[DFT (r2SCAN)] ScCrTe6 (R-3): total magnetic moment per atom = 0.00 μ_B/atom
[DFT (r2SCAN)] Sn (P4₃2₁2): volume per atom = 31.0 Å³/atom [lab value: Sn (I41/amd): volume 27.06 Å³/atom (298 K, diffraction)]
[DFT (r2SCAN)] Cl₆GdLiRb₂ (Fm3̄m) (remark: the magnetic order is undecided): total magnetic moment per atom = 0.70 μ_B/atom
[DFT (r2SCAN)] LiMnNaO₃ (C2/m): volume per atom = 9.3 Å³/atom
[DFT (r2SCAN)] Cs₂Cu₂O₄Pd (P2₁/m): formation energy = -0.97 eV/atom
[hybrid DFT (HSE06)] Ba2Lu2ZrO7 (C2/m): formation energy = -3.30 eV/atom
[r2SCAN+rVV10] Ba₂BrCl₄Cs (I4/mcm): computed Eg = 5.26 eV
[hybrid DFT (HSE06)] K3NbO2(O2)2 (Imm2): computed Eg = 4.80 eV
[r2SCAN+U] CrO₅PbSi (P1̄): D_calc = 6.47 g cm⁻³, E_compound − E_competing phases = 63 meV atom⁻¹, density of states at the Fermi level = 0.14 per eV per atom
[DFT (r2SCAN)] EuPdPt (Imma): shear modulus = 49 GPa, Young's modulus (Y) = 129 GPa
[DFT (r2SCAN)] As₂Ba₂CoMn₂O₂ (I4/mmm): D_calc = 5.90 g cm⁻³, cohesive energy = 4.39 eV/atom
[DFT (r2SCAN)] RuOsAl2 (Fm-3m): formation energy = -0.58 eV/atom